Within r2SCAN with the gap of HSE06, with independent particles, Al6SiTe3O20 (space group Cmmm, #65) is found to have a maximum principal long-wavelength index of refraction of 1.89 and an effective single-oscillator energy of 11.7 eV.
Within DFT (r2SCAN), CsAlTe2 (space group C2/c, #15) is found to have a shear modulus of 9 GPa and an elastic modulus (E) of 24 GPa.
Within DFT (r2SCAN), ordered Mg0.5Zn0.5O(100) (space group P-4m2, #115) is found to have a surface energy per unit area of 1.4 J/m^2.
Pa2PbC (space group P4/nmm, #129) was studied in DFT (r2SCAN), where its compression modulus equals 80 GPa.
Cu4Au7Ge (space group P4/mmm) was studied in DFT (r2SCAN), where its rms Fermi velocity equals 9.68 10⁵ m/s, its plasma frequency ωp along a equals 6.92 eV, its unscreened plasma frequency along b equals 6.92 eV and its ħω_p,c equals 6.56 eV.
ordered Hg0.5Cd0.5As2 (space group F222, #22) was studied in r2SCANh, where its ΔEf equals -0.1 eV per atom.
OsIr2Al2Ge5(211) (space group I4/mmm, #139) was studied in DFT (r2SCAN), where its work function Φ equals 4.5 eV.
BiCd2BF4 (space group C2, #5) was studied in hybrid DFT (HSE06), where its computed band gap Eg equals 1.6 eV.
Within MPB, on r2SCAN with the gap of HSE06, ordered Ga0.5Al1.5O3 (space group R3, #146) is found to have a minimum wavelength for anomalous GVD in a waveguide of 505 nm.
Within DFT (r2SCAN), CsTaMoReTe3 (space group P21/m) is found to have a minimum over directions of the r2SCAN phonon-limited resistivity ρ at room temperature of 74.17 μΩ cm, a ρ_max/ρ_min over crystal directions in r2SCAN of 55.79, a Ziman resistivity ρe-ph at T = 77 K (r²SCAN) of 35.76 μΩ cm, a temperature coefficient of the phonon-limited resistivity at room temperature in r2SCAN of 0.357 % per K, a Drude relaxation time at room temperature (r2SCAN) of 10.1 fs and an unscreened plasma frequency ωp from the r²SCAN functional of 1.54 eV.
Within G0W0 with spin-orbit coupling, HfSnS3 (space group Cmc21) is found to have a computed band gap Eg of 2.0 eV.
The (0001) surface of PbSi2Se2 (space group P-3m1) was studied in r2SCAN+rVV10, where its surface energy per unit area equals 0.3 J/m^2.
Within DFT (r2SCAN), Li2La2PdPt3O8(100) (space group Pmm2, #25) is found to have a surface energy per unit area of 1.2 J/m^2.
Within anisotropic Eliashberg theory in r2SCAN, ScGe (space group Cmcm, #63) is found to have an anisotropic Eliashberg Tc (r2SCAN, with any spin-orbit correction) of 0.0 K.
Lu2CdO4(310) (space group Fd-3m, #227) was studied in DFT (r2SCAN), where its surface energy per unit area equals 1.4 J/m^2.
Within DFT (r2SCAN), Pd5BH4 (space group C2/m, #12) is found to have a mass density of 9.26 g cm⁻³, an energy above the lowest-energy combination of other phases of 37 meV per atom, an E_coh per atom of 3.72 eV per atom and a density of states at the Fermi level of 0.22 per eV per atom.
(NO)2(B2F7)(BF4) (space group C2, #5) was studied in r2SCAN+rVV10, where its magnetization M equals 0.0 μ_B/atom.
Th2InN (space group P4/nmm, #129) (spin-orbit: if heavy) was studied in Eliashberg theory (on r2SCAN's linear response, with PBEsol's spin-orbit correction), where its Tc (isotropic Migdal–Eliashberg) equals 0.1 K, its anisotropic Eliashberg Tc (r2SCAN, with any spin-orbit correction) equals 0.3 K, its λe-ph equals 0.37, its logarithmic average phonon frequency ω_log in r2SCAN, including any spin-orbit correction equals 14.3 meV, its Sommerfeld coefficient γ (r2SCAN, SOC-corrected where applicable) equals 6.35 mJ/(mol K²) and its intrinsic London penetration depth equals 94 nm.
Within r2SCAN+rVV10, As5Te4(01-13) (space group P-3m1, #164) is found to have a surface energy per unit area of 0.3 J/m^2.
MgZr(BO3)2 (space group R-3, #148) was studied in r2SCAN, quasi-harmonic to first order, where its direction-averaged linear expansion coefficient αL(300 K) computed with the r2SCAN functional equals 6.4 ppm/K, its r2SCAN average linear TEC in the range 300–1000 K equals 8.0 ppm/K, its average Grüneisen parameter at room temperature (r2SCAN) equals 1.03 and its isochoric temperature derivative of pressure at room temperature from r2SCAN equals 2.68 MPa/K.
SrSnSb2 (space group I-42d, #122) (temperature: 300, bands: hse06, doping: 20) was studied in Boltzmann transport with scattering in proportion to the density of states (r2SCAN's bands fitted to HSE06's, with spin-orbit coupling), where its Seebeck coefficient at room temperature and an electron concentration of 10²⁰ cm⁻³ with a scattering rate proportional to the density of states equals -38 μV/K and its Seebeck coefficient at room temperature and a hole concentration of 10²⁰ cm⁻³ (scattering rate proportional to the DOS) equals 14 μV/K.
Within r2SCAN+U, Na4NpO5 (space group I4/m) is found to have a volume per atom of 13 Å³ per atom. When it is measured, the volume is 13.10 Å³/atom (298 K, diffraction).
Within DFT (r2SCAN), Cu2ZrTe2Se(100) (space group C2/m, #12) is found to have a surface energy per unit area of 0.2 J/m^2.
Zr2TiN4 (space group Fd-3m, #227) was studied in DFT (r2SCAN), where its ΔEf equals -1.6 eV per atom.
Within DFT (r2SCAN), La4Rh6O19(301) (space group I23, #197) is found to have a surface energy per unit area of 1.3 J/m^2.
Within DFT (r2SCAN), CaBeGe (space group P4/nmm, #129) is found to have a ΔEf of -0.4 eV per atom.
Within r2SCAN+U, CuTiO3 (space group Cc, #9) is found to have a magnetization M of 0.0 μ_B/atom.
Within DFT (r2SCAN), Mg4P6ON12 (space group I-43m) is found to have a ΔEf of -1.1 eV per atom.
Within r2SCAN+rVV10, ordered BaSn2Te2.5Se0.5 (space group P-3m1, #164) is found to have a shear modulus of 26 GPa and an elastic modulus (E) of 65 GPa.
Within r2SCAN+rVV10, MoNO2F5 (space group P1) is found to have a shear modulus of 9 GPa and an elastic modulus (E) of 22 GPa.
Ag2ScInTe4 (space group I-42m, #121) was studied in r2SCAN+rVV10, where its compression modulus equals 45 GPa.
Within DFT (r2SCAN), D03 TaW3 is found to have a transport spin polarisation Pt (negative for minority spin) of 0.00 %, an ωp,min over all directions of 6.95 eV, a plasma frequency maximized over polarization directions of 6.95 eV, a resistivity–MFP product of 9.8 10⁻¹⁶ Ω m², a product of bulk resistivity and mean free path along the most favourable axis of 9.8 10⁻¹⁶ Ω m² and a product of bulk resistivity and mean free path along the least favourable axis of 9.8 10⁻¹⁶ Ω m².